First-principles data

RPBE gives Hf1 N6 Ti5 (C2/m) (-0.8% biaxial strain parallel to (010)) a volume of 10.1 Å³ per atom. PBE gives Al3 Co4 Fe1 (P4/mmm) a magnetic moment of 0.66 μB per atom. GFN1-xTB (tight binding) gives ordered NbS1.5Se0.5 (P3m1) a lowest optical phonon at the zone centre (negative if imaginary) of -47.50 cm⁻¹. r²SCAN predicts that ordered In0.75Ga0.25P (I-42m) has a volume of 20.0 Å³ per atom. HSE06 gives lanthanum scandate (P-3m1) a calculated smallest direct gap of 4.673 eV. In the lab, LaScO3 (Pnma) shows a band gap of 6.0 eV (onset of optical conductivity). PBE+SOC gives ordered Si0.5Ge0.5 (I-4m2) a volume of 17.2 Å³ per atom. PBE gives Ge1 Hf2 S8 Zr1 (P-42m) (5 GPa) a calculated band gap of 0.59 eV. PBE0 gives ordered GaP0.5Sb0.5 (P-4m2) a calculated band gap of 1.38 eV. r²SCAN gives L10 PdZn a lowest optical phonon at the zone centre (negative if imaginary) of 174.1 cm⁻¹. PBEsol gives yttrium hexaboride (Pm-3m) a volume of 9.7 Å³ per atom. PBE gives cubic perovskite magnesium titanate a volume of 11.3 Å³ per atom. In experiments on MgTiO3 (R-3), the volume is 10.26 Å³/atom (diffraction). PBE+D3(BJ) gives ordered Hf0.5Zr0.5Cl4 (P2) (+3% biaxial strain parallel to (001)) a volume of 28.8 Å³ per atom. HSE06@PBE predicts that an isolated sheet of As1 Bi1 Se2 Te1 has a calculated smallest direct gap of 1.634 eV. PBEsol predicts that iron monoboride (Pnma) (-1% biaxial strain parallel to (001)) has a density of states within about 0.2 eV of the Fermi level of 0.791 states/eV per atom, a spin polarisation near the Fermi level of -77.79 %, a largest spin moment on one atom of 1.148 μB, an energy relative to the unstrained cell of 2.688 meV/atom and a mean in-plane stress, positive in tension of -5.489 GPa. In experiments on unstrained FeB (Pnma), the ordered moment is 1.1 μB (for Fe, 4 K, magnetisation). PBEsol predicts that Cd2 Mg1 S4 Zn1 (P3m1) (uniaxially strained by +1.6% along [11-20]) has a mean transverse strain of -0.563 %. PBEsol gives Al4 Pt3 (C2/m) a formation energy of -0.74 eV per atom. PBEsol gives crednerite CuMnO2 (remark: not the ground state) a largest spin moment on one atom of 3.631 μB. In experiments on it, the ordered moment is 3.03 μB (for Mn, roughly, at 4 K, by neutron diffraction, on a powder). HSE06@PBE predicts that willemite-II silicon nitride (I-43d) has a calculated smallest direct gap of 5.735 eV. Experiment gives Si3N4 (γ, spinel, Fd-3m) a band gap of 5.05 eV. rev-vdW-DF2 gives Nb1 S2 Se2 Sn1 (P3m1) a calculated band gap of 0.00 eV. r²SCAN gives Co2 Ge3 Sc3 (Cmcm) (-1% biaxial strain parallel to (001)) a volume of 16.1 Å³ per atom. When unstrained Co2 Ge3 Sc3 (Cmcm) is measured, the volume is 16.76 Å³/atom (diffraction). BLYP gives Mg5HgTe6 (P3m1) (on the lattice of Cd5HgTe6) a calculated smallest direct gap of 0.918 eV. PBEsol gives Mg2 N2 O7 (C2/m) a lowest optical phonon at the zone centre (negative if imaginary) of -687.2 cm⁻¹. PBEsol predicts that a sheet of Hf2S2SeTe has a lattice constant a of 3.689 Å, a lattice constant b of 6.404 Å, a mean distance to the nearest neighbour of 2.600 Å, a height between the outermost atoms of 3.272 Å, a shortest distance from S to its first shell of neighbours of 2.509 Å and a longest distance from S to its first shell of neighbours of 2.532 Å. r²SCAN gives CrB-type YbSi (remark: doubtful) a volume of 21.8 Å³ per atom.